Simulation summary

When KLiSe [P4/nmm] (in the KLiTe lattice) is calculated with PBE0@PBE, the calculated band gap is 3.54 eV.

When chalcopyrite CuGaSe₂ is calculated with DFT-LDA, the calculated band gap is 0.00 eV. Experimentally, CuGaSe2 (I-42d) has a band gap of 1.68 eV (chalcopyrite, 300 K).

When PbFBr [P4/nmm] is calculated with GGA-PBEsol, the calculated band gap is 2.46 eV.

We ran r²SCAN on half-Heusler HfPtGe (ε_[001] = +0.8%, uniaxial) and found that its calculated band gap is 1.28 eV.

We ran GGA-PBEsol on chalcopyrite CuTlS₂ [I4̄2d] and found that its calculated band gap is 0.00 eV.

When KNa2CuO2 [I4mm] (at 12 GPa) is calculated with HSE, the calculated band gap is 3.50 eV.

We ran RPBE on fluorite-type CoSi₂ (ε_[001] = -2%, uniaxial) and found that its calculated band gap is 0.00 eV.

We ran PBE0@PBE on cristobalite-type BPO₄ [I4̄] and found that its calculated band gap is 10.20 eV.

We ran HSE on CaGaSiH [P3m1] and found that its calculated band gap is 0.62 eV.

We ran HSEsol on CdSe [P6₃/mmc] and found that its calculated band gap is 0.66 eV. Experimentally, CdSe (phase not stated) has a band gap of 1.8 eV (300 K, direct; wurtzite or zinc blende not distinguished).

When ZrTiN₂ [R3m] is calculated with r²SCAN, the calculated band gap is 0.00 eV.

When WMoC [I-4m2] is calculated with GGA-PBEsol, the calculated band gap is 0.00 eV.

When galena (PbS) [Fm3̄m] is calculated with GW (G₀W₀@PBEsol), the calculated band gap is 0.61 eV. As measured, it has a band gap of 0.4 eV (bulk).

When CdIn₂Se₄ [I4̄] (in the CdGa₂Se₄ lattice) is calculated with GGA-PBEsol, the calculated band gap is 0.77 eV. As measured, unstrained CdIn2Se4 (β, I-4) has a band gap of 1.3 eV (indirect, absorption edge).

When zinc-blende AlP [F-43m] is calculated with DFT-LDA, the calculated band gap is 1.42 eV. Measurements on it find a band gap of 2.45 eV (300 K, indirect absorption edge).

When MgO is calculated with HSE06@PBE, the calculated band gap is 6.47 eV. When MgO (Fm-3m) is measured, the band gap is 7.8 eV (direct).